Computed values

Crystal, Symmetry, Functional, Remark, Result, lab value
FeCo2B, Pnma, r2SCAN meta-GGA, -, heat of formation -0.18 eV/atom, -
Y2Rh3PtSi4, P-4m2, r2SCAN meta-GGA, -, N(EF) 0.38 per eV per atom, -
LiErSn, P63mc, r2SCAN meta-GGA, "metallic, and in good metals electrons carry most of the heat", B/G 1.24; P-wave velocity VP 4.13 km s⁻¹; transverse elastic wave velocity vt 2.57 km s⁻¹; Debye sound velocity vD 2.84 km s⁻¹; ΘD 299 K; theoretical minimum κL 0.65 W/mK, -
La2TiPd3Ge4, P-4m2, r2SCAN meta-GGA, -, "La 5d orbital occupancy per atom 2.1; lanthanum 5d band centre (filled states only, Fermi level at zero) -2.50 eV; La 4f orbital occupancy per atom 0.2; lanthanum 4f band centre (filled states only, Fermi level at zero) -1.66 eV; Ti 3d orbital occupancy per atom 2.8; titanium 3d band centre (filled states only, Fermi level at zero) -1.44 eV", -
AgMg2GeSe4, I-42m, r2SCAN+rVV10, -, "Ag 4d orbital occupancy per atom 9.8; silver 4d band centre (filled states only, Fermi level at zero) -4.22 eV; Ge 4s orbital occupancy per atom 1.7; germanium 4s band centre (filled states only, Fermi level at zero) -8.58 eV; Ge 4p orbital occupancy per atom 2.0; Se 4p orbital occupancy per atom 5.0", -
ScAu3Zn2, P-3m1, r2SCAN meta-GGA, "metallic, and in good metals electrons carry most of the heat", B/G 5.63; P-wave velocity VP 3.43 km s⁻¹; transverse elastic wave velocity vt 1.30 km s⁻¹; Debye sound velocity vD 1.47 km s⁻¹; ΘD 171 K; theoretical minimum κL 0.51 W/mK, -
MoSeS, P-3m1, HSE06 hybrid DFT, -, computed direct gap Eg^dir 2.00 eV; computed energy gap including spin-orbit interaction 1.29 eV, "MoSeS (P3m1): optical gap 1.78 eV (film, 1 layer, 0 K, photoluminescence of the neutral exciton)"
SrWO4, P4/nbm, r2SCAN meta-GGA, -, n-type DOS effective mass 1.4 m_e; electron effective density of states (Nc) at 300 K 4.3e+19 cm^-3; energy separation between the two lowest conduction bands 0.34 eV; mh 3.7 m_e; density-of-states mass md* for holes 12 m_e; valence band effective density of states Nv at 300 K 9.9e+20 cm^-3, -